Task: estimate the TM result for Cd_Au in tetragonal CaPd₂Au₄ (space group I4/mmm) (1 in 16) (remark: doubtful: it includes the strain energy of another functional's geometry).
Answer: ΔE_sub -0.27 eV

Q: What does r2SCAN give for tetragonal Pt₂Ni₃Cu (space group P4/mmm) (remark: doubtful)?
A: The shear modulus (VRH average) is 89.67 GPa, the isotropic Young's modulus in the Voigt–Reuss–Hill (VRH) scheme is 236.1 GPa, the stiffness matrix element C11 is 341.2 GPa, the stiffness matrix element C12 is 148.1 GPa, the stiffness matrix element C13 is 181.2 GPa and the stiffness matrix element C33 is 243.7 GPa.

Task: estimate the PBEsol result for Mn_Ni in trigonal PdCo₂NiGe₂ (space group P3m1) (1 in 6).
Answer: lattice constant a 3.995 angstrom, lattice parameter c 5.282 angstrom, mean dopant-site bond length (CN = 11) 2.598 angstrom and relative change in volume per atom 1.075 %

Q: What does PBEsol give for Fe2PtPdNi4 (space group P4/mmm)?
A: The mean density of states in a window of roughly ±0.4 eV centred on E_F is 0.909 states/eV per atom, the spin polarization near E_F is -56.84 % and the largest on-site spin moment is 3.071 μB.

Q: What does BLYP give for Y_K in tetragonal KCu₄S₃ (space group P4/mmm) (1 in 4) (remark: doubtful: it includes the strain energy of another functional's geometry)?
A: The ΔE_sub is -0.76 eV.

Q: What does r2SCAN give for VNi5 (space group C2/m)?
A: The mean density of states in a window of roughly ±0.2 eV centred on E_F is 0.997 states/eV per atom.

Task: estimate the r2SCAN result for tetragonal Nb₅Mn (110) (space group P4/mmm) (9.0 Å film).
Answer: WF 4.43 eV

Q: What does HSE06 give for orthorhombic ordered Sn₀.₂₅Ge₀.₇₅ (001) (space group Cmcm) (6.3 Å film, hydrogen-capped) (remark: doubtful: it includes the strain energy of another functional's geometry)?
A: The E_surf with the bulk solid and H₂ molecules as reference states is 0.311 J/m2.

Q: What does HSE06 give for Hf_Zr (13-fold site) in hexagonal Zr₆CoIn₂ (space group P6̄2m) (1 in 18)?
A: The mean density of states in a window of roughly ±0.4 eV centred on E_F is 0.864 states/eV per atom.

Task: estimate the r2SCAN result for Cu_Fe in monoclinic FeIr₄ (space group C2/m) (1 in 6).
Answer: mean density of states in a window of roughly ±0.4 eV centred on E_F 0.779 states/eV per atom, spin polarization near E_F 0.55 %, net magnetic moment of the simulation cell (spin only) 3.3 μB and largest on-site spin moment 3.214 μB

Q: What does rev-vdW-DF2 give for a 2D sheet of trigonal BeTlSbCl₆ (space group P3) (2 layers)?
A: The cleavage energy is 0.50 J/m2.

Task: estimate the r2SCAN result for monoclinic CuAlSeS (space group Cc).
Answer: CBM effective mass 0.20 m₀

Q: What does r2SCAN give for neutral V_Mo in hexagonal TiMoB₄ (space group P6/mmm) (24-atom cell, from the pure elements)?
A: The defect formation energy is 0.70 eV.

Task: estimate the r2SCAN+D3(BJ) result for the (100) surface of Cd5Se4Te (space group I-4) (19.5 Å film).
Answer: calculated E_g (direct) 1.017 eV
Experiment gives CdSe0.8Te0.2 (alloy, P63mc) a band gap of 1.56 eV (film, optical absorption).

Task: estimate the HSE06 result for KScS2 (space group R-3m).
Answer: calculated E_g 2.82 eV

Task: estimate the optB88-vdW result for a (100) slab of Sr₂IrO₃ (about 7 Å thick (on the ordered crystal's own axes), with Co for the outermost Ir).
Answer: mean density of states in a window of roughly ±0.2 eV centred on E_F 0.603 states/eV per atom, spin polarization near E_F -46.43 % and largest on-site spin moment 1.724 μB

Task: estimate the LDA result for P_Se (5-fold site) in monoclinic CaY₂Se₄ (space group P2/m) (1 in 16) (remark: doubtful: the moment doesn't fit the electron count, so bands are partly filled on this k-mesh).
Answer: net magnetic moment of the simulation cell (spin only) 0.746 μB and largest on-site spin moment 0.151 μB

Task: estimate the r2SCAN result for Ga_Cd (next to 1 Se and 3 Te) in orthorhombic Cd₃ZnSeTe₃ (space group Pmm2) (1 in 12) (remark: doubtful).
Answer: net magnetic moment of the simulation cell (spin only) 0.500 μB and largest on-site spin moment 0.116 μB

Task: estimate the LDA result for orthorhombic Zr₂Pt₃Si₄ (110) (space group Cmce) (7.6 Å film).
Answer: mean density of states in a window of roughly ±0.2 eV centred on E_F 0.405 states/eV per atom

Task: estimate the PBEsol result for orthorhombic Pd₆Au₃In₂Sb (001) (space group Immm) (12.9 Å film).
Answer: mean density of states in a window of roughly ±0.2 eV centred on E_F 0.413 states/eV per atom

Task: estimate the PBEsol result for the (101) surface of Ti5Sb3 (space group I4/mcm) (4.8 Å film).
Answer: WF 4.33 eV

Q: What does LDA give for Si_Al (site 1 of 2) in hexagonal YNi₂Al₃ (space group P6/mmm) (1 in 18) (remark: doubtful: it includes the strain energy of another functional's geometry)?
A: The ΔE_sub is -0.11 eV.

Q: What does HSE06 give for a (010) slab of La₃Bi₇ (about 13 Å thick)?
A: The calculated E_g is 0.00 eV.

Q: What does r2SCAN+SOC give for monoclinic Tl₅BiTe₄ (100) (space group C2/m) (9.6 Å film) (remark: doubtful: it includes the strain energy of another functional's geometry)?
A: The E_surf is 0.13 J/m2.